According to r²SCAN, Ta3VMo4 in No. 123 has a L* of 78, an a* of 1, a yellowness (b*) of -1 and a colour coordinate C* (CIELAB) of 1. At the r2SCAN+rVV10 level, C11H12N4O in C2/c shows a principal EFG component Vzz at the O site of -12.3 ×10²¹ V/m², an EFG asymmetry parameter η at the O site of 0.96, an absolute value of eQV_zz/h at the oxygen nucleus of 7.59 MHz and a highest zero-field quadrupole resonance frequency of the O nuclei of 2.02 MHz. According to r²SCAN, Dy2MgGe2 in No. 127 has a bulk modulus of 80 GPa. According to r²SCAN, AgZn3Ga4 in No. 12 has an absorptive part of the interband relative permittivity at 0.5 eV of 164, an absorptive part of the interband relative permittivity at 0.75 eV of 103, an absorptive part of the interband relative permittivity at 1 eV of 70, an absorptive part of the interband relative permittivity at 1.25 eV of 54, an absorptive part of the interband relative permittivity at 1.5 eV of 40 and an absorptive part of the interband relative permittivity at 2 eV of 31. According to r2SCAN+rVV10, ZnInSnSe4 in No. 74 has an unscreened free-carrier plasma energy ħω_p of 2.67 eV, a minimum unscreened plasma energy over polarizations of 2.36 eV, a lowest-energy plasmon of 0.99 eV, a photon-energy span of the clear window above the plasmon of 0.33 eV, a solar absorptivity of the opaque material of 71 % and a visible light transmittance of a 10 nm film of 60 %. At the r²SCAN level, Nb12Ga3Ge in No. 47 shows an absorption cross section per particle volume (C_abs/V) for a small sphere immersed in water, 400 to 700 nm of 11 μm²/μm³ and an absorption cross section per particle volume (C_abs/V) for a small sphere immersed in water, 700 to 1350 nm of 4.6 μm²/μm³. According to r²SCAN, LiSH in No. 26 has an average Li Bader charge of 0.89 e, an average H Bader charge of -0.04 e and an average S Bader charge of -0.85 e. At the r2SCAN+U level, NaMo2(PO4)3 in C2 shows a theoretical density of 3.44 g/cm3. According to r²SCAN, AuSnNb2S4 in No. 164 has a NN Au–S separation of 2.32 Å, a NN Nb–S separation of 2.47 Å and a NN Sn–S separation of 2.81 Å. At the r²SCAN level, CePt4In in No. 216 shows a shear modulus G of 67.3 GPa, a Young modulus of 179 GPa, a lateral contraction ratio ν of 0.33, a theoretical density of 15.5 g/cm3, an inverse volume compressibility of 178 GPa and an AU of 0.28. In the lab, In2O3 (Ia-3) shows a density of 7.18 g/cm³ (cubic, 298 K) and a bulk modulus of 184 GPa (powder, synchrotron XRD in diamond anvil cell at room temperature). In the lab, In2O3 (phase not stated) shows a Young's modulus of 160.03 GPa (film, 298 K, crystallised by plasma bombardment at -800 V bias, on glass, 30 nm indentation depth, nanoindentation). At the r²SCAN level, bixbyite In2O3 shows a shear modulus G of 64.4 GPa, a Young modulus of 172 GPa, a lateral contraction ratio ν of 0.33, a theoretical density of 7.04 g/cm3, an inverse volume compressibility of 169 GPa and an AU of 0.00. At the r²SCAN level, Li2BiSbSe4 in No. 10 shows a principal EFG component Vzz at the Bi site of 3.96 ×10²¹ V/m², an EFG asymmetry parameter η at the Bi site of 0.14, an absolute value of eQV_zz/h at the bismuth nucleus of 40.4 MHz, a highest zero-field quadrupole resonance frequency of the Bi nuclei of 6.72 MHz, a principal EFG component Vzz at the Sb site of 1.56 ×10²¹ V/m² and an EFG asymmetry parameter η at the Sb site of 0.22. At the r2SCAN shifted to the HSE06 gap level, SrGe2P2 in P42mc shows a refractive index for 589 nm light polarised normal to the c axis of 4.18 and a nc(589 nm) of 3.86. At the r²SCAN level, ScZr2TiBi2 in I4mm shows an absolute value of eQV_zz/h at the zirconium nucleus of 28.6 MHz, a highest zero-field quadrupole resonance frequency of the Zr nuclei of 8.44 MHz, a principal EFG component Vzz at the Ti site of -2.52 ×10²¹ V/m², an EFG asymmetry parameter η at the Ti site of 0.09, an absolute value of eQV_zz/h at the titanium nucleus of 15.1 MHz and a highest zero-field quadrupole resonance frequency of the Ti nuclei of 3.23 MHz. At the r2SCAN+rVV10 level, C15H16AgN3O3S in No. 2 shows an energy above the hull (EAH) of 181 meV/atom, a cohesive energy per atom of 4.87 eV/atom and a theoretical density of 1.85 g/cm3. According to r²SCAN, Zr2Ti2GeSi in No. 99 has an absorptive part ε2 of the interband dielectric function averaged from 800 to 2500 nm of 27. At the r²SCAN level, TiIrCuGa in No. 216 shows a PDOS(EF) of titanium 3d orbitals per eV per atom of Ti of 1.49, a PDOS(EF) of iridium 5d orbitals per eV per atom of Ir of 0.58, a PDOS(EF) of copper 3d orbitals per eV per atom of Cu of 0.36, a PDOS(EF) of gallium 4s orbitals per eV per atom of Ga of 0.042 and a PDOS(EF) of gallium 4p orbitals per eV per atom of Ga of 0.54. At the r2SCAN+rVV10 shifted to the HSE06 gap level, Sn2O3 in R-3 shows a refractive index in the long-wavelength limit of 2.08, a high-frequency dielectric constant ε∞ of 4.31, a real part of the complex refractive index at 589 nm of 2.18, a long-wavelength birefringence of 0.086, a birefringence at 589 nm of 0.097 and an Abbe number (νd) of 13. According to r²SCAN, Gd2NpN4 in Pbam has a NN Np–N separation of 2.03 Å and a NN Gd–N separation of 2.36 Å. At the r2SCAN+rVV10 level, InGaAsP in No. 160 shows an electron band mass of 0.08 m_0. At the r2SCAN+rVV10 level, Cs2AcNpSe4 in No. 10 shows a neptunium site moment of 3.76 Bohr magnetons. According to r²SCAN, Ti5WMn6 in Cmmm (remark: metallic, and in good metals electrons carry most of the heat) has a ratio of bulk to shear moduli (K/G) of 2.61, a longitudinal wave velocity of 5.51 km s⁻¹, a transverse sound velocity of 2.77 km s⁻¹, an average sound velocity of 3.11 km s⁻¹, a Debye characteristic temperature of 391 K and a minimum lattice contribution to the thermal conductivity of 1.1 W/(m·K). According to r²SCAN, orthorhombic perovskite CuSeO3 has a number of electrons in occupied 3d states per Cu atom of 9.2, a DOS-weighted average of E − E_VBM over occupied Cu 3d states of -2.01 eV, a number of electrons in occupied 4p states per Se atom of 2.1, a DOS-weighted average of E − E_VBM over occupied Se 4p states of -5.29 eV, a number of electrons in occupied 2p states per O atom of 4.9 and a DOS-weighted average of E − E_VBM over occupied O 2p states of -3.49 eV. At the HSE level, V6O7F5 in No. 5 shows a calculated E_gap of 0.8 eV.